| formula | space group | functional | V(300 K) from PBEsol including phonons [Å3/atom] | measured |
|---|---|---|---|---|
| cubic indium monotelluride (InTe) | Fm-3m, no. 225 | PBEsol, at 300 K with vibrations | 29.77 | volume 29.22 Å³/atom (diffraction) |
| Au2TiAl | Fm-3m | PBEsol, at 300 K with vibrations | 16.43 | - |